First-principles data

We ran r²SCAN+rVV10 on Ni₃Ag₅ in P2/m and found that its formation energy is 0.2 eV/atom. We ran LDA on GaCo₄ in I4/m and found that its bulk modulus is 235 GPa. We ran HSE06 on BiLaKCsTe₄ in P2/m and found that its mean distance from the Te site to its 3 nearest neighbours is 3.208 Å. When Sn₃Pd₈ in C2/m (+1.5% uniaxial strain along [100]) is calculated with r²SCAN (remark: doubtful: the average over energy may be far from the value at the Fermi level itself, and can even change the other way), the density of states within about 0.4 eV of the Fermi level is 0.405 states/eV per atom. We ran rVV10 on CBr₄ in I-42m (at 3 GPa) and found that its hole mass (harmonic mean over directions) is 0.960 m_e. We ran PBEsol on GaAl₂Co₄Mn in Pmmm and found that its volume is 11 Å³/atom. We ran r²SCAN+D3(BJ) on Pt5S8Se2 in P-3m1 (at 2 GPa) (remark: doubtful: the gap is so narrow that the bands may be crossed or inverted) and found that its calculated smallest direct gap is 0.750 eV. We ran PBEsol on Ta5W2 in C2/m and found that its density of states within about 0.2 eV of the Fermi level is 0.916 states/eV per atom. When Sc₃Al₅ in Cmmm is calculated with HSE06, the calculated band gap is 0.0 eV. When CuCoRhNb in F-43m is calculated with PBEsol, the density of states within about 0.2 eV of the Fermi level is 0.326 states/eV per atom, the mean Fermi velocity is 3.968 10⁵ m/s, the shear modulus (Hill average) is 38.04 GPa, the Young's modulus (Hill average) is 108.3 GPa, the elastic constant C11 is 238.5 GPa and the elastic constant C12 is 233.7 GPa. We ran PBEsol on Mn₅Mo₃ in P4/mmm and found that its density of states within about 0.2 eV of the Fermi level is 1.329 states/eV per atom, its spin polarisation near the Fermi level is 47.68 % and its largest spin moment on one atom is 1.868 μB. We ran RPA@r²SCAN on Cu₄TiMg in F-43m and found that its formation energy is -0.1 eV/atom. When AuZn in P4/mmm (on the lattice of TaAu) is calculated with PBEsol, the bulk modulus is 78 GPa. In the lab, unstrained AuZn (Pm-3m) shows a bulk modulus of 131.5 GPa (single crystal, from measured elastic constants). When IrSnSr₂O₆ in C2/m is calculated with HSE06, the formation energy is -1.9 eV/atom. We ran PBEsol on VO₂ in I4₁/amd and found that its net magnetic moment is 0.3 μB/atom. We ran HSE06 on LuYN₂ in P-3m1 (+2.4% biaxial strain in the (0001) plane) and found that its calculated band gap is 1.0 eV. We ran PET-MAD-S 1.6 (machine-learned potential) on NbSbO5 in P4/nmm (remark: without LO-TO splitting) and found that its highest zone-center phonon frequency is 947 cm-1. We ran HSE06 on CoGaF₆ in R-3 (+1.5% uniaxial strain along [0001]) and found that its net magnetic moment is 0.5 μB/atom. When TiCdK₂O₄ in I-4 (+1.12% shear strain between [001] and [110]) is calculated with mBEEF, the calculated smallest direct gap is 4.136 eV. When TaCs₃S₄ in I-42m is calculated with MN15-L, the mean electron effective mass is 0.87 m_e. We ran PBEsol on Ta6FeAl2 in P-62m and found that its density of states within about 0.2 eV of the Fermi level is 0.648 states/eV per atom. When ScInGe₂O₇ in C2 (C2 order with 33% unlike pairs) is calculated with MACE-MPA-0 (machine-learned potential), the volume is 13 Å³/atom. When Al₂AuCuSe₄ in I-4 (at 4 GPa) is calculated with HSE06, the lattice constant a is 5.654 Å, the lattice constant c is 10.93 Å, the density is 5.990 g/cm³, the mean distance to the nearest neighbour is 2.393 Å, the shortest distance from Au to its first shell of neighbours is 2.559 Å and the longest distance from Au to its first shell of neighbours is 2.559 Å. When NiCoFe₅ in R3m (+3% biaxial strain in the (10-10) plane) is calculated with PBEsol (remark: doubtful: the cells may be in different spin or electronic states, so their differences needn't come from the stated change), the density of states within about 0.2 eV of the Fermi level is 1.387 states/eV per atom, the spin polarisation near the Fermi level is -11.89 %, the largest spin moment on one atom is 2.337 μB, the energy relative to the unstrained cell is 21.21 meV/atom and the mean in-plane stress, positive in tension is 6.766 GPa.